DFT results

Formula	Space group	Case	Method	Calculated VBM–CBM gap [eV]	measured
La2PdIn2(010) slab	No. 12	4.0 Å thick layer	rev-vdW-DF2	0.0	-
HfTa2MoC3	Cm	-	HSE12s	0.0	-
Ta5Rh(110) slab	No. 123	4.6 Å thick layer	GGA-PBEsol	0.0	-
Bi2Te3	No. 160	2D slab, 3 ML	HSE06+D3	0.9	Bi2Te3 (rhombohedral tetradymite, R-3m): band gap = 0.14 eV (film, 10 layers, 300 K, ARPES)
AuZn5	P-62m	(10-10) surface, 16.5 Å film	HSE06 hybrid DFT	0.0	-
MgZn2-type ScTc2(10-10) slab	-	13.5 Å thick layer	r2SCAN meta-GGA	0.0	bulk ScTc2 (P63/mmc): band gap = 0 eV (a metal, no gap)
V2MoAu	-	(100) surface slab, slab thickness of about 9 Å, surface indexed in the ordered cell	HSE06 hybrid DFT	0.0	-
Fe3Co(100) slab	No. 129	4.2 Å thick layer	GGA-PBEsol	0.0	-
BaSbAs(11-20) slab	No. 156	7.2 Å thick layer	HSE06 hybrid DFT	0.0	-
LaMn2GeSi	I4mm	-	GGA-PBEsol	0.0	-
YInGaN3	-	(100) film, about 11 Å thick (on the ordered crystal's own axes), with Sb for the outermost N	HISS	0.8	-
ordered Cs0.25Rb0.25Li0.5Br	No. 44	-	HSE06 hybrid DFT	5.4	-
PdGeS4	No. 10	-	HSE06+D3	1.2	-
ordered Mg0.5Zn0.5La(110) slab	No. 123	8.0 Å thick layer	HISS	0.0	-
Ag2PbBr4	No. 12	-	vdW-DF2	2.3	-
Nb2O3	R-3	-	TASK	0.3	-
ZrNi3Zn2(10-10) slab	No. 164	3.6 Å thick layer	GGA-PBEsol	0.0	-
Cu5Zn2Al(100) slab	No. 139	9.3 Å thick layer	HSE12s	0.0	-
BaZnOS(11-20) slab	No. 156	4.0 Å thick layer	HSE12	4.0	bulk BaZnOS (Cmcm): band gap = 3.9 eV (powder, diffuse reflectance)
SrAgIn2Sn	No. 107	-	r2SCAN meta-GGA	0.0	-
YScCSe(11-20) slab	No. 186	7.2 Å thick layer	HSE06 hybrid DFT	1.7	-
TiPdIn	P-62m	(10-10) surface, 11.0 Å film	PBEsol+DMFT	0.0	-
Ni7Cu3	No. 12	-	HSE06 hybrid DFT	0.0	-
Cu2CdSiSSe3	No. 8	-	HLE16	1.6	-
ordered Al0.5Ga0.5GeSe	No. 10	-	DD-RSH-CAM	1.5	-
PbB2O3F2	No. 157	2D slab, number of layers: 1	HSE06 hybrid DFT	5.2	-
B2NP(100) slab	No. 31	4.3 Å thick layer	GW (G0W0 from PBEsol)	2.4	-
La3PAs2(100) slab	No. 71	8.6 Å thick layer	r2SCAN meta-GGA	0.5	-
Hf4Nb3C7	No. 12	-	GGA-PBEsol	0.0	-
Nb5W3(110) slab	No. 123	6.8 Å thick layer	r²SCAN+SOC	0.0	-
Ru3Ir(11-20) slab	No. 187	8.1 Å thick layer	HSE06 hybrid DFT	0.0	-
La2PdO2(100) slab	No. 139	3.9 Å thick layer	HISS	1.5	-